We ran LDA on the (10-10) face of Zr2Pd4ZnAl (space group #164) (slab thickness = 3.7 Å) (remark: doubtful: it includes the strain energy of another functional's geometry) and found that its surface energy is 2.43 J/m².
We ran r²SCAN on HfRhNiZn (space group #119) and found that its a-axis lattice constant is 4.066 Å, its c-axis lattice parameter is 6.972 Å, its density is 11.68 g/cm^3, its mean nearest-neighbour distance is 2.678 Å and its shortest interatomic contact is 2.678 Å.
We ran GAM on TaRuGe (space group #187) and found that its compression modulus is 224 GPa.
We ran PBEsol on NaLi2MoF6 (space group #148) and found that its largest single-site spin moment (m_max) is 1.917 Bohr magnetons.
When the (101) face of ThCl4 (space group #88) (slab thickness = 11.5 Å) is calculated with r2SCAN+SOC, the ionization potential is 8.59 eV.
We ran LDA on Fe7Pt6Pd (space group #123) and found that its electronic density of states near the Fermi level (within about 0.4 eV) is 0.830 states/eV per atom, its spin polarisation of the electronic states near the Fermi level is -32.36 % and its largest single-site spin moment (m_max) is 2.879 Bohr magnetons.
When Zn2AlInN2O2 (space group #7) is calculated with r²SCAN, the V/N is 12.4 A^3/atom.
When Si at the Co position (SiCo) in B2 TiCo (space group #221) (sublattice concentration 1/16) is calculated with r2SCAN+rVV10 (remark: doubtful: it includes the strain energy of another functional's geometry), the ΔE_sub is -0.35 eV.
We ran r2SCAN+rVV10 on Fe at the Bi position (FeBi) in trirutile MgBi2O6 (sublattice concentration 1/8) and found that its total spin moment ms of the cell is 3 Bohr magnetons and its largest single-site spin moment (m_max) is 2.448 Bohr magnetons.
When the (010) face of BeCdSe2 (space group #26) (slab thickness = 13.9 Å) is calculated with SCAN+rVV10, the theoretical minimum vertical band gap is 2.131 eV.
When Sb at the P position (SbP) (8-fold site) in MgY2Rh4P3 (space group #21) (sublattice concentration 1/9) is calculated with vdW-DF2, the electronic density of states near the Fermi level (within about 0.4 eV) is 0.482 states/eV per atom.
Experiment gives Ba2CoWO6 (Fm-3m) a volume of 13.30 Å³/atom (diffraction). When double perovskite Ba2CoWO6 is calculated with WC, the V/N is 13.0 A^3/atom.
When the (001) surface of ScPdIn2 (space group Cmcm) (3.6 Å film) is calculated with r²SCAN, the electronic density of states near the Fermi level (within about 0.2 eV) is 1.320 states/eV per atom.
In experiments on undoped PtS (P42/mmc), the optical gap is 0.8 eV (298 K). We ran r2SCANh on Ca at the Pt position (CaPt) (site 3 of 3) in PtS (space group #84) (3.12% Ca doping) and found that its theoretical max. energy gap near EF is 1.159 eV and its theoretical energy gap between occupied and unoccupied states is 1.159 eV.
We ran HISS on Ti2NAs (space group #160) and found that its electronic density of states near the Fermi level (within about 0.4 eV) is 0.167 states/eV per atom.
When Sc at the Sr position (ScSr) (4-fold site) in Sr9CaSi6 (space group #12) (sublattice concentration 1/18) is calculated with HSE06, the electronic density of states near the Fermi level (within about 0.4 eV) is 0.177 states/eV per atom.
When a (100)-oriented film of WPd3 (~9 Å thick ({0001} of the parent hexagonal lattice), outermost Pd replaced by Au) is calculated with LDA, the theoretical electronic band gap is 0.00 eV.
We ran r²SCAN on a neutral C interstitial (C_i) in YbCd2Sb2 (space group #164) (30-atom supercell, elemental reference states) and found that its E_f is 6.76 eV.
When Ag4In (space group I4/m) is calculated with r²SCAN, the electronic density of states near the Fermi level (within about 0.4 eV) is 0.268 states/eV per atom.
When CsRb2Ag3Sb2 (space group R-3m) is calculated with PBEsol, the compression modulus is 20 GPa.
When a two-dimensional crystal of ZrSnS4 (space group #12) (1-layer) is calculated with r2SCAN+D3(BJ), the mean nearest-neighbour distance is 2.541 Å, the thickness d from the bottommost to the topmost atom is 3.093 Å, the a-axis lattice constant is 3.666 Å and the lattice parameter b is 12.76 Å.
When the (100) face of CaTi2Ir2 (space group #139) (slab thickness = 6.3 Å) is calculated with HSE06 (remark: doubtful: it includes the strain energy of another functional's geometry), the surface energy is 1.77 J/m².
When Bi substituting for As in Hf2Ni9As (space group P4/mmm) (1 in 4) is calculated with SOGGA (remark: doubtful: it includes the strain energy of another functional's geometry), the ΔE_sub is 1.52 eV.
When Pd6SnSb2 (space group #189) is calculated with r²SCAN, the a-axis lattice constant is 7.473 Å, the c-axis lattice parameter is 3.196 Å, the density is 10.75 g/cm^3, the mean nearest-neighbour distance is 2.695 Å and the shortest interatomic contact is 2.644 Å.
Measurements on PdSn2 (I41/acd) find a volume of 21.37 Å³/atom (diffraction). When PdSn2 (space group #225) is calculated with PBEsol, the V/N is 22.4 A^3/atom.
We ran r2SCAN+D3(BJ)-ATM on the (010) face of Mg2ScSn3 (space group #65) (slab thickness = 7.1 Å) (remark: doubtful) and found that its WF is 3.96 eV.
We ran r2SCAN+D4 on a neutral I vacancy (VI) (4-fold site) in O2I (space group #14) (O-rich case, periodic cell with 24 atoms) (remark: doubtful: it includes the strain energy of another functional's geometry) and found that its E_f is 0.70 eV.
When the (100) surface of YZnRhGe2 (space group I-4m2) (4.0 Å film) is calculated with rMS-RPBEl (remark: doubtful: it includes the strain energy of another functional's geometry), the surface energy is 1.23 J/m².
When a neutral Pt antisite on the Se site (PtSe) in HfPtS2Se2 (space group #164) (24-atom supercell, elemental reference states) is calculated with r2SCAN-L (remark: doubtful: it includes the strain energy of another functional's geometry), the E_f is 1.50 eV.
We ran r2SCAN+rVV10 on a neutral Ta-on-Hf antisite (next to 6 S) in Hf2TaS4Se2 (space group P3m1) (36-atom cell, from the pure elements) and found that its E_f is 2.19 eV.
We ran r2SCAN+D3(BJ)-ATM on a neutral Sb antisite on the Sr site (SbSr) in SrSb2Se4 (space group #43) (28-atom supercell, elemental reference states) and found that its E_f is 5.13 eV.
We ran WC on the (110) face of Cs2KNiF6 (space group #225) (slab thickness = 9.4 Å) and found that its electronic density of states near the Fermi level (within about 0.2 eV) is 0.445 states/eV per atom, its spin polarisation of the electronic states near the Fermi level is -16.92 % and its largest single-site spin moment (m_max) is 1.917 Bohr magnetons.